{"compound": "tetragonal Nb₂RuRh₄Pt", "space_group": "I4/mmm", "method": "r2SCAN", "V/N [A^3/atom]": 15}
{"compound": "monoclinic Ag₅AlS₄", "space_group": "P2₁", "method": "r2SCAN+rVV10", "V/N [A^3/atom]": 19}
{"compound": "monoclinic AgSi₃As₅", "space_group": "P2₁/c", "method": "r2SCAN+rVV10", "V/N [A^3/atom]": 23}
{"compound": "orthorhombic MgNiMnO₄(101)", "space_group": "Cmmm", "method": "r2SCAN+U", "ionization energy [eV]": 5.8}
{"compound": "tetragonal Ti₇Mn₈AlH₂", "space_group": "P4/mmm", "method": "r2SCAN", "remark": "the magnetic order is undecided", "maximum local magnetic moment [μB]": 2.82, "magnetization [T]": 0.56, "magnitude of the spin polarisation of the Fermi-level density of states [%]": 46}
{"compound": "gamma-SeO₂", "space_group": "Pmc2₁", "method": "r2SCAN+rVV10", "net magnetic moment μ [μB per atom]": 0.0}
{"compound": "monoclinic CrRuTe₃", "space_group": "P2/m", "method": "r2SCAN+rVV10", "E_form [eV per atom]": -0.3}
{"compound": "monoclinic CrGeI₄", "space_group": "P2/m", "method": "r2SCAN+rVV10", "E_form [eV per atom]": -0.4}
{"compound": "orthorhombic Sr₄HfTiO₈", "space_group": "Cmmm", "method": "r2SCAN", "D_calc [g cm⁻³]": 5.81, "energy relative to competing phases [meV/atom]": 16, "cohesion energy [eV per atom]": 6.31}
{"compound": "tetragonal BaB₆O", "space_group": "P4/mmm", "method": "r2SCAN", "bulk modulus B [GPa]": 143}
{"compound": "Fe3Co3Ir2", "space_group": "Amm2", "method": "r2SCAN", "D_calc [g cm⁻³]": 12.11, "energy relative to competing phases [meV/atom]": 69, "cohesion energy [eV per atom]": 5.40, "D(EF) [per eV per atom]": 0.61}
{"compound": "rhombohedral C₅N₄", "space_group": "R3c", "method": "r2SCAN+rVV10", "bulk modulus B [GPa]": 11, "experiment": "bulk modulus = 4.4 GPa (equation of state under compression)"}